Within DFT-PBE, the (111) surface of alpha-Ge (13.3 Å film, hydrogen-capped) is found to have a CBM depth below vacuum of 4.21 eV.
Within DFT-PBEsol, the (0001) surface of ilmenite NiTiO<sub>3</sub> (13.6 Å film) is found to have a highest spin moment of any atom of 1.439 μ_B.
Within DFT (LDA), Bi substituting for Te in a sheet of MoSTe (1 in 12) (remark: doubtful: it includes the strain energy of another functional's geometry) is found to have a substitutional energy of 1.24 eV.
monoclinic Rb<sub>3</sub>Ge<sub>3</sub>BrCl<sub>2</sub>I<sub>6</sub> in #8 was studied in HSE06@PBE, where its calculated energy gap equals 0.93 eV.
rhombohedral Li<sub>2</sub>Sr<sub>6</sub>SbAsO<sub>12</sub> in #148 was studied in DFT-PBEsol, where its volume per atom equals 13.5 Å3/atom.
Within DFT-PBE, hexagonal ordered CuSe<sub>0.25</sub>Te<sub>0.75</sub> in #187 is found to have an average DOS within approximately ±0.4 eV of the Fermi level of 0.494 states/eV per atom.
The (001) surface of tetragonal LiCoAs in #129 (18.2 Å film) was studied in DFT-PBEsol, where its E<sub>vac</sub> − E<sub>F</sub> equals 2.95 eV.
monoclinic NaSbO<sub>2</sub> in #15 was studied in HSE06@PBE, where its calculated energy gap equals 2.27 eV.
Within PBE0@PBE, the (110) surface of cubic AlN in #216 (7.8 Å film) is found to have a calculated energy gap of 4.24 eV. As measured, bulk AlN (zincblende, F-43m) has a band gap of 5.34 eV.
orthorhombic Ca<sub>6</sub>N<sub>2</sub>AsP in #31 was studied in rev-vdW-DF2, where its hole effective mass (harmonic mean over directions) equals 0.347 m_0.
Within DFT-PBEsol, the (100) surface of tetragonal Sr<sub>2</sub>ZrTiO<sub>6</sub> in #87 (8.4 Å film) is found to have a CBM depth below vacuum of 3.13 eV.
The (10-10) surface of hcp Sr in #194 (14.5 Å film) was studied in PET-OMat-S (machine-learned potential), where its surface energy σ equals 0.28 J/m^2.
The (10-10) surface of trigonal ZrTi<sub>2</sub>N<sub>3</sub> in #164 (5.4 Å film) was studied in DFT-PBE, where its average DOS within approximately ±0.2 eV of the Fermi level equals 0.556 states/eV per atom.
Within PET-OMAD-S (machine-learned potential), the (110) surface of monoclinic Ta<sub>2</sub>W<sub>2</sub>Mo<sub>3</sub> in #12 (4.4 Å film) is found to have a surface energy σ of 3.23 J/m^2.
The (110) surface of zinc-blende HfC in #216 (8.9 Å film) was studied in DFT-PBE, where its calculated energy gap equals 0.00 eV.
Within DFT-PBE, GeO2 in P63/mmc is found to have a volume per atom of 21.8 Å3/atom. Measurements on GeO2 (P42/mnm) find a volume of 9.22 Å³/atom (diffraction).
Within RPBE+D3(BJ), 2H-SnS<sub>2</sub> is found to have a calculated energy gap of 1.20 eV. Experiment gives it a band gap of 2.2 eV (2H, indirect).
The (110) surface of zinc-blende InSb in F-43m (14.1 Å film) was studied in r2SCAN+rVV10, where its calculated minimum direct band gap equals 0.667 eV. When bulk InSb (cubic, F-43m) is measured, the band gap is 0.18 eV (300 K).
A Te atom occupying an I lattice site (TeI) (11-fold site) in hexagonal BaI<sub>2</sub> in #189 (5.56% Te) was studied in DFT-PBEsol (remark: doubtful), where its highest spin moment of any atom equals 0.545 μ_B.
Within SCAN, orthorhombic Hf<sub>3</sub>Nb<sub>5</sub>C<sub>5</sub>N<sub>3</sub> in #38 is found to have an average DOS within approximately ±0.4 eV of the Fermi level of 0.286 states/eV per atom.
A neutral B-on-P antisite in AlBNP in P3m1 (36-atom cell, from the pure elements) was studied in DFT (LDA) (remark: doubtful: it includes the strain energy of another functional's geometry), where its defect formation enthalpy ΔH<sub>f</sub> equals 2.56 eV.
Within DFT-PBEsol, tetragonal ordered Zr<sub>0.5</sub>Ti<sub>0.5</sub>O<sub>2</sub> in #119 (remark: doubtful) is found to have a volume per atom of 12.8 Å3/atom.
The (110) surface of NaLaO2 in I41/amd (8.5 Å film) was studied in PBE+rVV10L (remark: doubtful: it includes the strain energy of another functional's geometry), where its surface energy σ equals 1.30 J/m^2.
A sheet of MoSeTe in P63mc (1 layer) was studied in PBE0 (remark: doubtful), where its CBM depth below vacuum equals 3.06 eV.
Within SCAN, trigonal MoSiC<sub>2</sub> in #156 is found to have an average DOS within approximately ±0.4 eV of the Fermi level of 0.382 states/eV per atom.
A B atom occupying a Si lattice site (BSi) (site 3 of 5) in trigonal ordered Sn<sub>0.375</sub>Si<sub>0.625</sub> in #156 (1 in 20) was studied in DFT-PBE, where its average DOS within approximately ±0.4 eV of the Fermi level equals 0.097 states/eV per atom.
B2 RuAl in #221 was studied in DFT-PBEsol, where its average DOS within approximately ±0.4 eV of the Fermi level equals 0.738 states/eV per atom.
Neutral antisite Si on the Sn sublattice (SiSn) in hexagonal ordered Sn<sub>0.5</sub>Si<sub>0.5</sub>C in #186 (32-atom cell, from the pure elements) was studied in PET-OMat-S (machine-learned potential), where its defect formation enthalpy ΔH<sub>f</sub> equals -2.16 eV.
Within GW (G0W0 from PBE), NaCl-type RbH is found to have a calculated energy gap of 5.04 eV. In experiments on it, the optical gap is 4.91 eV (at an unstated temperature, by optical transmission).
Within DFT-PBE, the (11-20) surface of trigonal CdHgZnSe<sub>3</sub> in #156 (4.3 Å film) is found to have a CBM depth below vacuum of 3.99 eV.
Within rVV10, the (110) surface of rutile TiO<sub>2</sub> (12.9 Å film) (remark: doubtful: it includes the strain energy of another functional's geometry) is found to have a surface energy σ of 0.71 J/m^2. In experiments on TiO2 (rutile, P42/mnm), the mean surface energy is 2.2 J/m² (surface enthalpy).
Within DFT-PBE, the (010) surface of monoclinic GaAlAsP in #8 (17.7 Å film) is found to have a CBM depth below vacuum of 4.24 eV.